Relaxed structures from a DFT study of C on N's site in InN (P63mc); neutral

They can include metastable forms, forms that only their symmetry keeps from distorting, and reference structures, such as a clean host or a free molecule. Many lattices were held, and may come from another functional.

A supercell with the defect (1 C, 36 In and 35 N atoms, net moment 1 μB), relaxed in r2SCAN:
72
Lattice="10.6553 0 0 5.3277 9.2278 0 0 0 11.4581" pbc="T T T"
C 10.654 2.05 2.143
N 3.561 2.046 2.158
N 7.092 2.046 2.158
N 5.327 5.125 2.161
N 8.876 5.137 2.158
N 12.432 5.136 2.158
N 7.111 8.194 2.157
N 10.654 8.201 2.159
N 14.198 8.194 2.158
In 3.548 4.099 2.845
In 7.105 4.099 2.845
In 5.327 7.179 2.845
In 1.78 1.021 2.867
In 5.327 1.019 2.856
In 8.874 1.021 2.868
In 10.654 4.105 2.867
In 8.883 7.179 2.856
In 12.425 7.178 2.856
N 1.792 1.015 5.043
N 5.327 1.022 5.024
N 8.862 1.014 5.044
N 3.552 4.101 5.018
N 7.101 4.101 5.018
N 10.654 4.119 5.044
N 5.327 7.174 5.018
N 8.881 7.178 5.024
N 12.428 7.178 5.024
In 10.654 2.05 5.692
In 3.557 2.055 5.72
In 7.097 2.055 5.72
In 5.327 5.125 5.715
In 8.871 5.128 5.72
In 12.437 5.128 5.72
In 7.101 8.194 5.72
In 10.654 8.202 5.723
In 14.207 8.193 5.72
N 10.655 2.05 7.865
N 3.558 2.055 7.888
N 7.096 2.055 7.888
N 5.327 5.126 7.889
N 8.871 5.129 7.888
N 12.438 5.129 7.888
N 7.102 8.193 7.888
N 10.655 8.202 7.894
N 14.207 8.193 7.888
In 1.775 1.024 8.555
In 5.327 1.025 8.585
In 8.878 1.024 8.555
In 3.552 4.101 8.586
In 7.101 4.101 8.586
In 10.654 4.101 8.555
In 5.327 7.175 8.586
In 8.878 7.176 8.585
In 12.431 7.176 8.585
N 1.783 1.019 10.715
N 8.87 1.019 10.715
N 10.654 4.11 10.715
N 5.327 1.025 10.757
N 3.55 4.1 10.759
N 7.104 4.1 10.759
N 5.327 7.177 10.759
N 8.878 7.176 10.757
N 12.431 7.176 10.757
In 3.542 2.044 11.439
In 7.112 2.045 11.439
In 10.655 2.049 11.433
In 5.327 5.125 11.447
In 8.887 5.121 11.44
In 12.421 5.121 11.439
In 7.103 8.212 11.439
In 10.654 8.202 11.442
In 14.206 8.211 11.44

A supercell with the defect (1 C, 96 In and 95 N atoms, net moment 1 μB), relaxed in r2SCAN:
192
Lattice="14.2071 0 0 7.1036 12.3037 0 0 0 17.1871" pbc="T T T"
C 14.215 2.061 2.142
N 3.538 2.034 2.161
N 7.101 2.048 2.161
N 10.662 2.049 2.166
N 5.31 5.115 2.162
N 8.87 5.121 2.161
N 15.967 5.132 2.161
N 12.406 5.163 2.156
N 7.096 8.191 2.161
N 10.649 8.199 2.157
N 14.206 8.21 2.16
N 17.757 8.2 2.16
N 8.896 11.235 2.155
N 12.435 11.276 2.16
N 15.988 11.282 2.162
N 19.534 11.275 2.165
In 3.528 4.09 2.848
In 8.877 7.174 2.85
In 1.763 0.971 2.859
In 5.324 1.018 2.853
In 8.877 1.024 2.857
In 12.421 1.009 2.905
In 7.094 4.101 2.852
In 10.654 4.108 2.851
In 14.163 4.117 2.856
In 5.321 7.167 2.851
In 12.426 7.194 2.856
In 15.976 7.181 2.853
In 7.106 10.242 2.85
In 10.666 10.238 2.856
In 17.755 10.247 2.857
In 14.211 10.256 2.854
N 1.785 1.011 5.04
N 5.329 1.025 5.024
N 8.879 1.027 5.027
N 3.547 4.099 5.022
N 7.101 4.101 5.024
N 10.653 4.104 5.026
N 14.2 4.119 5.041
N 5.326 7.175 5.024
N 8.88 7.177 5.024
N 12.431 7.184 5.029
N 15.983 7.182 5.025
N 7.104 10.248 5.025
N 10.66 10.251 5.029
N 14.211 10.257 5.026
N 17.759 10.252 5.028
N 12.417 1.016 5.066
In 3.553 2.05 5.717
In 7.102 2.053 5.719
In 10.647 2.06 5.731
In 14.212 2.057 5.704
In 5.323 5.124 5.715
In 8.876 5.128 5.717
In 12.425 5.135 5.725
In 15.982 5.131 5.717
In 7.103 8.197 5.717
In 10.654 8.202 5.721
In 14.207 8.206 5.719
In 17.759 8.201 5.719
In 8.881 11.268 5.726
In 12.433 11.278 5.72
In 15.985 11.28 5.721
In 19.538 11.266 5.732
N 3.554 2.05 7.89
N 7.103 2.05 7.89
N 10.65 2.052 7.899
N 14.207 2.051 7.882
N 5.327 5.125 7.887
N 8.875 5.126 7.889
N 12.425 5.129 7.896
N 15.984 5.129 7.89
N 7.102 8.198 7.889
N 10.653 8.201 7.893
N 14.207 8.204 7.891
N 17.759 8.202 7.891
N 8.878 11.272 7.897
N 12.432 11.278 7.891
N 15.983 11.279 7.893
N 19.534 11.272 7.9
In 1.775 1.024 8.573
In 5.328 1.024 8.582
In 8.876 1.024 8.587
In 12.432 1.025 8.574
In 3.551 4.101 8.578
In 7.101 4.101 8.583
In 10.65 4.104 8.585
In 14.206 4.102 8.572
In 5.326 7.175 8.583
In 8.877 7.175 8.584
In 12.43 7.18 8.583
In 15.982 7.178 8.582
In 7.103 10.246 8.586
In 10.657 10.251 8.584
In 14.207 10.253 8.585
In 17.756 10.251 8.588
N 1.78 1.025 10.746
N 12.432 1.026 10.748
N 3.556 4.104 10.749
N 14.209 4.106 10.746
N 5.333 1.026 10.754
N 8.88 1.026 10.759
N 7.104 4.102 10.757
N 10.653 4.104 10.755
N 5.329 7.178 10.757
N 8.88 7.178 10.757
N 12.433 7.183 10.754
N 15.985 7.183 10.753
N 7.104 10.25 10.756
N 10.66 10.253 10.755
N 14.21 10.256 10.757
N 17.759 10.254 10.759
In 3.556 2.053 11.436
In 10.658 2.053 11.442
In 14.21 2.053 11.43
In 5.328 5.127 11.449
In 12.431 5.13 11.436
In 15.987 5.13 11.436
In 10.656 8.203 11.447
In 14.209 8.205 11.447
In 17.761 8.204 11.45
In 8.882 11.277 11.437
In 12.434 11.28 11.448
In 19.537 11.28 11.442
In 7.105 2.052 11.45
In 8.879 5.128 11.45
In 7.104 8.202 11.45
In 15.985 11.28 11.451
N 3.559 2.054 13.607
N 7.106 2.05 13.624
N 10.657 2.052 13.615
N 14.212 2.053 13.6
N 5.327 5.126 13.622
N 8.879 5.126 13.623
N 12.426 5.131 13.606
N 15.99 5.132 13.606
N 7.103 8.201 13.623
N 10.655 8.202 13.619
N 14.209 8.204 13.62
N 17.76 8.204 13.623
N 8.88 11.271 13.607
N 12.433 11.279 13.62
N 15.985 11.28 13.624
N 19.537 11.278 13.614
In 1.782 1.022 14.283
In 5.328 1.026 14.31
In 8.884 1.028 14.312
In 12.438 1.028 14.293
In 3.549 4.1 14.309
In 7.103 4.102 14.313
In 10.658 4.102 14.31
In 14.208 4.109 14.283
In 5.327 7.176 14.313
In 8.88 7.177 14.312
In 12.432 7.177 14.307
In 15.984 7.177 14.31
In 7.105 10.254 14.309
In 10.656 10.253 14.307
In 14.208 10.254 14.311
In 17.763 10.256 14.312
N 1.792 1.015 16.44
N 14.208 4.12 16.439
N 5.332 1.027 16.485
N 8.889 1.031 16.489
N 12.439 1.029 16.461
N 3.547 4.099 16.484
N 7.103 4.103 16.487
N 10.659 4.102 16.485
N 5.328 7.176 16.487
N 8.881 7.177 16.485
N 12.434 7.182 16.479
N 15.986 7.181 16.484
N 7.106 10.254 16.485
N 10.66 10.253 16.479
N 14.213 10.258 16.485
N 17.767 10.259 16.488
In 3.545 2.044 17.168
In 7.108 2.052 17.172
In 10.673 2.051 17.174
In 14.232 2.065 17.153
In 5.323 5.124 17.174
In 8.882 5.127 17.174
In 12.44 5.129 17.169
In 15.973 5.126 17.169
In 7.104 8.203 17.174
In 10.658 8.204 17.172
In 14.208 8.205 17.172
In 17.761 8.206 17.173
In 8.884 11.283 17.168
In 12.433 11.279 17.172
In 15.989 11.282 17.174
In 19.543 11.292 17.175

A supercell with the defect (1 C, 36 In and 35 N atoms, net moment 1 μB), relaxed in HSE06 with r2SCAN's correction to the forces for the k-mesh:
72
Lattice="10.6243 0 0 5.3121 9.2009 0 0 0 11.4247" pbc="T T T"
C 10.634 2.049 2.127
N 3.543 2.036 2.154
N 7.075 2.041 2.152
N 5.304 5.106 2.156
N 8.843 5.122 2.152
N 12.389 5.116 2.154
N 7.088 8.163 2.152
N 10.623 8.177 2.155
N 14.16 8.172 2.152
In 5.309 1.016 2.847
In 3.532 4.083 2.841
In 7.079 4.089 2.84
In 5.311 7.152 2.84
In 8.857 7.157 2.849
In 12.389 7.155 2.847
In 1.777 1.003 2.867
In 8.831 1.009 2.869
In 10.612 4.103 2.867
N 1.791 1.015 5.034
N 5.318 1.023 5.01
N 8.846 1.019 5.03
N 3.546 4.093 5.007
N 7.085 4.094 5.006
N 10.627 4.112 5.034
N 5.317 7.157 5.006
N 8.861 7.161 5.012
N 12.398 7.162 5.01
In 3.553 2.052 5.705
In 7.081 2.054 5.705
In 10.632 2.05 5.68
In 5.315 5.114 5.7
In 8.849 5.12 5.707
In 12.406 5.12 5.705
In 7.086 8.173 5.707
In 10.629 8.183 5.707
In 14.172 8.174 5.705
N 10.621 2.042 7.847
N 3.545 2.046 7.867
N 7.073 2.047 7.866
N 5.308 5.108 7.868
N 8.842 5.113 7.868
N 12.399 5.113 7.867
N 7.079 8.166 7.868
N 10.622 8.176 7.872
N 14.163 8.167 7.866
In 1.768 1.018 8.531
In 8.848 1.018 8.53
In 10.62 4.088 8.531
In 5.309 1.02 8.562
In 3.538 4.087 8.562
In 7.077 4.087 8.562
In 5.308 7.151 8.562
In 8.85 7.154 8.562
In 12.392 7.153 8.562
N 1.782 1.018 10.686
N 5.315 1.026 10.728
N 8.846 1.018 10.683
N 3.542 4.091 10.73
N 7.086 4.092 10.729
N 10.626 4.102 10.686
N 5.315 7.159 10.729
N 8.857 7.159 10.727
N 12.399 7.158 10.728
In 3.535 2.042 11.407
In 7.095 2.043 11.404
In 10.623 2.046 11.385
In 5.314 5.114 11.414
In 8.864 5.111 11.407
In 12.388 5.109 11.407
In 7.086 8.19 11.407
In 10.628 8.182 11.41
In 14.169 8.191 11.404

A supercell with the defect (1 C, 36 In and 35 N atoms, net moment 1 μB), relaxed in PBEsol with r2SCAN's correction to the forces for the k-mesh:
72
Lattice="10.6145 0 0 5.3072 9.1924 0 0 0 11.4318" pbc="T T T"
C 10.607 2.032 2.146
N 3.555 2.04 2.153
N 7.052 2.035 2.151
N 5.31 5.11 2.158
N 8.849 5.109 2.156
N 12.389 5.118 2.153
N 7.082 8.172 2.156
N 10.609 8.165 2.154
N 14.135 8.157 2.152
In 8.842 1.025 2.842
In 3.538 4.083 2.841
In 7.079 4.077 2.84
In 5.303 7.158 2.841
In 1.767 1.041 2.862
In 5.302 1.012 2.854
In 10.626 4.072 2.862
In 8.842 7.147 2.853
In 12.373 7.148 2.854
N 1.793 1.016 5.034
N 5.31 1.02 5.015
N 8.831 1.014 5.022
N 3.546 4.09 5.007
N 7.079 4.089 5.005
N 10.621 4.107 5.032
N 5.312 7.152 5.006
N 8.851 7.152 5.013
N 12.384 7.152 5.014
In 10.617 2.043 5.676
In 3.549 2.052 5.713
In 7.076 2.05 5.705
In 5.313 5.112 5.704
In 8.844 5.111 5.708
In 12.396 5.111 5.712
In 7.08 8.17 5.709
In 10.618 8.174 5.713
In 14.158 8.17 5.705
N 10.608 2.037 7.843
N 3.54 2.045 7.873
N 7.063 2.045 7.866
N 5.304 5.104 7.871
N 8.835 5.106 7.87
N 12.387 5.105 7.872
N 7.072 8.159 7.87
N 10.609 8.166 7.876
N 14.148 8.157 7.866
In 1.762 1.018 8.54
In 8.837 1.016 8.535
In 10.609 4.078 8.54
In 5.302 1.018 8.568
In 3.536 4.083 8.571
In 7.071 4.082 8.568
In 5.302 7.146 8.569
In 8.839 7.145 8.57
In 12.379 7.145 8.567
N 1.776 1.023 10.693
N 5.307 1.024 10.731
N 8.835 1.017 10.684
N 3.543 4.089 10.736
N 7.082 4.088 10.735
N 10.618 4.093 10.693
N 5.311 7.156 10.735
N 8.847 7.151 10.735
N 12.386 7.15 10.731
In 3.532 2.042 11.421
In 7.086 2.04 11.418
In 10.609 2.041 11.426
In 5.313 5.113 11.425
In 8.86 5.104 11.42
In 12.379 5.103 11.419
In 7.079 8.189 11.42
In 10.617 8.174 11.42
In 14.154 8.185 11.418
